cubic Laves phase LaRh2: theory against experiment

Band gap. Calculations give 0.00 eV with rVV10, 0.00 eV with vdW-DF3-opt1, 0.00 eV with HSE06, 0.00 eV with r²SCAN+rVV10, 0.00 eV with r²SCAN+SOC, 0.00 eV with PBEsol+DMFT, 0.00 eV with PBEsol, 0.00 eV with r²SCAN, 0.00 eV with LDA, 0.00 eV with PBEsol+SOC and 0.00 eV with PBE. In the lab it is 0 eV (a metal, no gap).

Volume. Calculations give 18.66 Å³/atom with r²SCAN, 18.14 Å³/atom with PBEsol, 19.84 Å³/atom with LAK, 18.97 Å³/atom with optB88-vdW, 19.01 Å³/atom with PBE, 18.36 Å³/atom with r²SCAN+D3, 18.5 Å³/atom with r²SCANh, 18.71 Å³/atom with PET-OMATPES (a learned potential that was trained on r²SCAN), at its own relaxed structure and not DFT's, 18.43 Å³/atom with HSE06, 18.67 Å³/atom with r²SCAN+SOC, 19.01 Å³/atom with PET-OMat-S (machine-learned potential), 17.7 Å³/atom with LDA, 18.52 Å³/atom with vdW-DF3-opt2 and 18.44 Å³/atom with PBE0. Measurements give 18.63 Å³/atom (diffraction) and 18.49 Å³/atom (diffraction).

Lattice constant a. Calculations give 7.517 Å with LDA, 7.547 Å with HSEsol, 7.579 Å with PBEsol, 7.651 Å with r²SCAN, 7.634 Å with optB86b-vdW, 7.609 Å with r²SCAN+D3, 7.632 Å with vdW-DF3-opt2, 7.745 Å with BEEF-vdW, 7.618 Å with r²SCAN+rVV10, 7.759 Å with RPBE, 7.776 Å with rVV10, 7.621 Å with PBE0, 7.698 Å with PBE and 7.619 Å with HSE06. Experiment gives 7.64 Å (C15 Cu2Mg type), 7.647 Å (diffraction), 7.646 Å (C15, X-ray diffraction) and 7.628 Å (diffraction).